X2-yttrium oxyorthosilicate, -2% biaxial strain in the (001) plane; HSE06 hybrid DFT; calculated energy band gap: 6.64 eV; vs experimental value: unstrained Y2SiO5 (C2/c): optical gap = 6.69 eV (8 K)
BaMn2F6 [P-31m, no. 162], spins up-up-down; PBEsol+SOC; highest spin magnetic moment among all atomic sites: 4.548 Bohr magnetons; maximum absolute local orbital moment: 0.000 Bohr magnetons; energy relative to the ferromagnetically initialized state: -0.130 meV per Mn atom